Calculated properties

formula	symmetry	case	functional	remark	result	lab value
BaCd2P2	P-3m1, no. 164	under biaxial strain of +0.5% in the (11-20) plane	WC	-	electron effective mass 0.06 m_0	-
Pb4MnS2Te3	C2/m	-	DFT-PBEsol	-	a 13.48 Å; lattice parameter b 6.141 Å; c lattice constant 9.461 Å; ρ_calc 7.816 g/cm3; avg. NN distance r_NN 2.795 Å; lattice parameter β (conventional cell) 133.8 degrees	-
ZrMoPI	Pmm2	-	DFT-r2SCAN	doubtful: it includes the strain energy of another functional's geometry	heat of formation -0.45 eV atom⁻¹	-
ordered W0.5Mo0.5PBr	P-6m2, no. 187	pressurized to 1 GPa	vdW-DF-cx	-	density of states within about 0.2 eV of the Fermi energy 0.920 states/eV per atom	-
HgP4Pd	Pc, no. 7	-	DFT-r2SCAN	-	electron effective mass 0.46 m_0	-
ordered ZrGe0.5Si0.5S	P-4m2, no. 115	under biaxial strain of -1.6% in the (001) plane	PET-OMat-S (machine-learned potential)	-	mean atomic volume 17.2 A^3/atom	-
ordered W0.75Mo0.25Ge0.25Si1.75	Cm, no. 8	under biaxial strain of +2.4% in the (001) plane	DFT-r2SCAN	-	maximum distance from Ge to its first-shell neighbors 2.728 Å; ε_⊥ (normal to the (001) plane) -0.990 %	-
O4SnSr2	I4/mmm, no. 139	fixed Sr2TiO4 cell	r2SCANh	-	calculated E_g^dir 5.768 eV	unstrained O4SnSr2 (Cmce): optical gap = 4.6 eV (roughly, at an unstated temperature, by optical absorption)
AlLa3O6	R32, no. 155	-	DFT-PBEsol	-	ρ_calc 5.963 g/cm3; avg. NN distance r_NN 2.130 Å; a 5.895 Å; c lattice constant 29.96 Å; average La-site bond length (6 nearest neighbors) 2.422 Å	-
ordered AlP0.5As0.5	F-43m, no. 216	-	PET-MAD-S 1.6 (machine-learned potential)	-	bulk modulus B 73 GPa	-
ordered Si0.5Ge0.5	I-4m2, no. 119	-	DFT (LDA)	-	heat of formation 0.30 eV atom⁻¹	-
C2TaW	P4/mmm, no. 123	-	DFT-PBE	-	density of states within about 0.2 eV of the Fermi energy 0.401 states/eV per atom; average electron speed at the Fermi level 8.408 10⁵ m/s	-
AgAsClNi	R3m, no. 160	-	DFT-PBEsol	-	heat of formation -0.14 eV atom⁻¹	-
C4HfSi3	P3m1, no. 156	-	DFT-PBEsol	-	electron effective mass 0.81 m_0	-
ordered Hf0.75Ti0.25O2	Immm, no. 71	-	WC	-	calculated band gap 2.61 eV	-
InGa4AlSb6	P3m1	-	SevenNet-l3i5 (machine-learned potential)	-	softest optical mode frequency at q = 0 (negative if unstable) 22.60 cm-1	-